potassium dichloroargentate (KAgCl$_{2}$) (R$\bar{3}$m, rhombohedral), on the lattice of KAuCl2; LDA; theoretical E<sub>g</sub> 3.57 eV
chalcopyrite AgInS<sub>2</sub> (I-42d, tetragonal), -1.5% (001) biaxial strain; B3PW91; theoretical E<sub>g</sub> 1.77 eV; vs experiment: unstrained AgInS2 (chalcopyrite, I-42d): band gap = 1.9 eV (direct, at unspecified low temperature, electroreflectance)
ZnGeP<sub>2</sub> (C222, orthorhombic); vdW-DF-cx (remark: doubtful: the gap is so narrow that the bands may be crossed or inverted); theoretical E<sub>g</sub> 0.14 eV; vs experiment: ZnGeP2 (I-42d): band gap = 2.0 eV (single crystal, absorption edge and electroreflectance)
BaBi<sub>2</sub>B<sub>2</sub>O<sub>7</sub> (R32, rhombohedral); HSE06; theoretical E<sub>g</sub> 3.54 eV